First-principles data

Cs2AgBiBr6 (P4/mmm, no. 123), P4/mmm ordered phase, 67% dissimilar pairs / PBEsol+D3 (remark: doubtful: it includes the strain energy of another functional's geometry) / relative energy E_rel (reference: Fm-3m ordering) 38.02 meV per atom
InAlO3 (R3), -0.5% biaxial strain in the (0001) plane / PBEsol / lattice parameter along the a axis 5.067 Å / unit-cell parameter c 15.03 Å / D_calc 5.659 g/cc / avg. NN distance r_NN 1.945 Å / shortest Al–neighbor distance in the first coordination shell 1.877 Å / distance from aluminum to the furthest atom in its first coordination sphere 1.998 Å
CdHg2Zn2S5 (Imm2) / LDA / calculated lowest direct band-gap energy E_dir 0.417 eV
GdCo4Sn4Ge2 (Fmm2) / PBE+U / largest single-site spin moment (m_max) 6.920 Bohr magnetons
Li2SbOF5 (P31), +1.6% biaxial strain in the (0001) plane / PBE / calculated energy gap 2.59 eV
PCl3 (P63, no. 173) / HSE06@PBE / calculated energy gap 5.16 eV
ZnSnO2 (P4mm) / PBE+D3(BJ) / E_f -1.15 eV per atom
zincblende InP (F-43m, no. 216) / PBEsol / lattice parameter along the a axis 5.879 Å / D_calc 4.766 g/cc / avg. NN distance r_NN 2.546 Å / shortest In–neighbor distance in the first coordination shell 2.546 Å / distance from indium to the furthest atom in its first coordination sphere 2.546 Å [observed: a = 5.87 Å (cubic, single crystal), density 4.787 g/cm³ (300 K)]
In (Pm-3m, no. 221) / SevenNet-l3i5 (machine-learned potential) / average volume per atom 29.4 A^3/atom [observed: In (I4/mmm): volume 25.49 Å³/atom (diffraction)]
Sr2ZrIrO6 (P4/mmm) / LDA (remark: doubtful) / D(E) averaged from about 0.2 eV below to about 0.2 eV above E_F 0.463 states/eV per atom / largest single-site spin moment (m_max) 0.262 Bohr magnetons
Sr2ZrTiO6 (Fm-3m) / WC / average volume per atom 12.9 A^3/atom
NaAg3Li4S4 (P-43m, no. 215) / MACE-MPA-0 (machine-learned potential) / K_0 44 GPa
Sn4SiGe5 (Imm2, no. 44), (001)-plane biaxial strain: +1.5% / r2SCAN / average volume per atom 27.7 A^3/atom
Pt (Im-3m) / PET-OMat-S (machine-learned potential) / average volume per atom 15.8 A^3/atom [observed: Pt (Fm-3m): volume 15.08 Å³/atom (diffraction)]
TiTaMoCo9 (P4mm, no. 99) / PBEsol / D(E) averaged from about 0.4 eV below to about 0.4 eV above E_F 1.048 states/eV per atom
In2AlBi3 (P3m1, no. 156), lattice parameters set to In2AlSb3 values / r2SCAN / D(E) averaged from about 0.2 eV below to about 0.2 eV above E_F 0.021 states/eV per atom / G_H 19.30 GPa / Young's modulus (Voigt–Reuss–Hill average) 52.07 GPa / elastic constant C11 87.27 GPa / elastic constant C12 44.20 GPa / elastic constant C13 39.78 GPa
Na3CuO2 (Ibam, no. 72) / PBEsol / distance from copper to the furthest atom in its first coordination sphere 1.870 Å
fcc Ti / PBEsol / average volume per atom 16.8 A^3/atom [observed: Ti (P63/mmc): volume 17.64 Å³/atom (diffraction)]
Zn4S2SeTe (Pmm2, no. 25) / MACE-MPA-0 (machine-learned potential) / average volume per atom 23.3 A^3/atom
Al5As4Sb (I-4m2, no. 119), (001)-plane biaxial strain: +0.5% / PBEsol / calculated energy gap 1.04 eV
NbC (Fm-3m), on the lattice of HfC / PBEsol (remark: without LO-TO splitting) / top zone-centre optical mode 425 cm⁻¹ [observed: unstrained NbC (Fm-3m): zone-centre TO phonon 567 cm⁻¹ (zone-centre optical mode, TO and LO not distinguished)]
rock-salt SrSe (Fm-3m) / PBEsol (remark: without LO-TO splitting) / top zone-centre optical mode 137 cm⁻¹ [observed: zone-centre TO phonon 141 cm⁻¹]
CuCoAl2 (P4/mmm, no. 123) / WC / D(E) averaged from about 0.2 eV below to about 0.2 eV above E_F 0.465 states/eV per atom / average Fermi velocity 4.523 10⁵ m/s
Pb2TiSnO6 (P4mm, no. 99), -2.4% uniaxial deformation along [001] / PBE / directionally averaged hole effective mass (harmonic mean) 0.557 m_e
Li2Ni2BiO6 (C2221, no. 20) / PBE+U / E_f -1.51 eV per atom
BiPO4 (Pbcn, no. 60), lattice parameters set to BiVO4 values / PBE / avg. NN distance r_NN 1.717 Å / mean distance between the phosphorus site and the 4 closest atoms 1.574 Å
HfTe2 (P-3m1, no. 164), under uniaxial strain of -4.5% in the [1-100] direction, other dimensions fixed / optB88-vdW / D(E) averaged from about 0.2 eV below to about 0.2 eV above E_F 0.214 states/eV per atom / average Fermi velocity 4.588 10⁵ m/s / E_strain 18.47 meV per atom / longitudinal stress in uniaxial tension (+) or compression (−) -4.170 GPa
Hf5CN4 (R-3m, no. 166), -0.75% uniaxial deformation along [1-100] / PET-MAD-S 1.6 (machine-learned potential) / E_strain 0.728 meV per atom / longitudinal stress in uniaxial tension (+) or compression (−) -2.490 GPa
cristobalite-type BPO4 (I-4), +1% uniaxial strain along [100], other dimensions held / GW (G0W0 from PBEsol) / calculated energy gap 10.55 eV
Pb3ZrTi2O9 (P4mm, no. 99), (100)-plane biaxial strain: +1.2% / PBE / average volume per atom 14.7 A^3/atom
Bi4AsO4I (C2/m, no. 12), +2.25% uniaxial deformation along [100] / PBEsol+D3(BJ) / average volume per atom 19.4 A^3/atom
K8LiAlP4 (C2/m, no. 12), (010)-plane biaxial strain: +0.5% / PBE / average volume per atom 36.5 A^3/atom